Q: What does MACE-MPA-0 (machine-learned potential) give for HfNbO4 (space group Cmmm)?
A: The lowest optical phonon at the zone centre (negative if imaginary) is 63.29 cm⁻¹.

Task: estimate the GGA-PBEsol result for zinc-blende AlP (space group F-43m) (-3% biaxial strain in the (110) plane).
Answer: lowest optical phonon at the zone centre (negative if imaginary) 450.9 cm⁻¹

Task: estimate the MACE-MPA-0 (machine-learned potential) result for lithium niobite (LiNbO2) (+3% biaxial (0001) strain at constant perpendicular cell length).
Answer: lowest optical phonon at the zone centre (negative if imaginary) 57.23 cm⁻¹

Q: What does PBE+D3(BJ)-ATM give for rutile (titanium(IV) oxide)?
A: The lowest optical phonon at the zone centre (negative if imaginary) is -46.24 cm⁻¹, the mean electronic relative permittivity is 7.836 and the long-wavelength refractive index (mean over directions) is 2.799.
In experiments on it, the electronic permittivity is 7.37 (rutile, weighted mean over directions) and the refractive index is 2.72 (rutile).

Task: estimate the PET-MAD-S 1.6+D3(BJ) (machine-learned potential) result for InSbSeTe2 (space group Cm).
Answer: lowest optical phonon at the zone centre (negative if imaginary) 31.41 cm⁻¹

Task: estimate the DFT-LDA result for BiGaGe2Se5 (space group P3m1).
Answer: lowest optical phonon at the zone centre (negative if imaginary) -39.38 cm⁻¹

Task: estimate the GGA-PBEsol result for HfZrO4 (space group Pmmn) (-2% biaxial strain in the (001) plane).
Answer: lowest optical phonon at the zone centre (negative if imaginary) 53.10 cm⁻¹, mean electronic relative permittivity 5.355 and long-wavelength refractive index (mean over directions) 2.314

Task: estimate the GGA-PBE result for zirconium(IV) oxide (space group P42/nmc) (+1.5% biaxial (110) strain at constant perpendicular cell length).
Answer: lowest optical phonon at the zone centre (negative if imaginary) 35.80 cm⁻¹, mean electronic relative permittivity 5.455 and long-wavelength refractive index (mean over directions) 2.336
Experiment gives ZrO2 (tetragonal, P42/nmc) a refractive index of 2.05 (film, visible region, approximate). Experiment gives unstrained ZrO2 (tetragonal, P42/nmc) an electronic permittivity of 4.9 (orientation average).

Task: estimate the PET-OMat-S (machine-learned potential) result for PdCoSi2 (space group P21/m).
Answer: lowest optical phonon at the zone centre (negative if imaginary) 119.2 cm⁻¹

Task: estimate the GGA-PBE result for CuAu-ordered AsGa2P (space group P-4m2).
Answer: lowest optical phonon at the zone centre (negative if imaginary) 88.86 cm⁻¹

Task: estimate the GFN1-xTB (tight binding) result for Al2AsP (space group R3m) (at the lattice parameters of Ga2PAs).
Answer: lowest optical phonon at the zone centre (negative if imaginary) 76.48 cm⁻¹

Task: estimate the PET-MAD-S 1.6+D3(BJ) (machine-learned potential) result for InS2Se2Ta (space group Pm) (under biaxial strain of +1% in the (100) plane).
Answer: lowest optical phonon at the zone centre (negative if imaginary) -55.23 cm⁻¹

Q: What does GGA-PBEsol give for an ultrathin sheet of MoS6TaW (biaxial in-plane strain ε = -1.2%)?
A: The lowest optical phonon at the zone centre (negative if imaginary) is 93.40 cm⁻¹.

Task: estimate the SevenNet-0 (machine-learned potential) result for MnTe (space group P63/mmc) (remark: doubtful: it relaxed to a cell whose proportions differ from the given one's by over 8%).
Answer: lowest optical phonon at the zone centre (negative if imaginary) 80.40 cm⁻¹

Task: estimate the r2SCAN+D3(BJ) result for γ-gallium monoselenide (space group R3m) (under biaxial strain of -1.2% in the (0001) plane).
Answer: lowest optical phonon at the zone centre (negative if imaginary) 56.79 cm⁻¹

Task: estimate the PET-OMat-S (machine-learned potential) result for AuBi2Ga (space group P3m1).
Answer: lowest optical phonon at the zone centre (negative if imaginary) 13.37 cm⁻¹

Q: What does GGA-PBEsol give for alpha-cristobalite silicon(IV) oxide (space group P41212)?
A: The lowest optical phonon at the zone centre (negative if imaginary) is 45.23 cm⁻¹ and the mean electronic relative permittivity is 2.254.
When SiO2 (P41212) is measured, the electronic permittivity is 2.202 (along c).

Task: estimate the PET-OMat-S (machine-learned potential) result for osbornite (titanium(III) nitride) (+0.5% [001] uniaxial strain).
Answer: lowest optical phonon at the zone centre (negative if imaginary) 472.4 cm⁻¹

Q: What does Tersoff (force field) give for Ge5Si3 (space group P3m1) (+3.6% [1-100] uniaxial strain)?
A: The lowest optical phonon at the zone centre (negative if imaginary) is 70.88 cm⁻¹.

Q: What does PET-OMAD-S+D3(BJ) (machine-learned potential) give for AsBa2Br2Cs (space group P-6m2)?
A: The lowest optical phonon at the zone centre (negative if imaginary) is 40.83 cm⁻¹.

Task: estimate the r²SCAN result for AlBi2Ga (space group P3m1).
Answer: lowest optical phonon at the zone centre (negative if imaginary) 30.41 cm⁻¹

Task: estimate the PET-MAD-S 1.6+D3(BJ) (machine-learned potential) result for ZnSiN2 (space group R3m) (+1.6% biaxial strain in the (0001) plane, other dimensions held).
Answer: lowest optical phonon at the zone centre (negative if imaginary) 184.1 cm⁻¹

Q: What does MACE-MPA-0 (machine-learned potential) give for potassium metaarsenite (space group R-3m)?
A: The lowest optical phonon at the zone centre (negative if imaginary) is -191.0 cm⁻¹.

Q: What does GGA-PBEsol give for MgW (space group Cmmm) (+1.5% biaxial (001) strain at constant perpendicular cell length)?
A: The lowest optical phonon at the zone centre (negative if imaginary) is 106.0 cm⁻¹.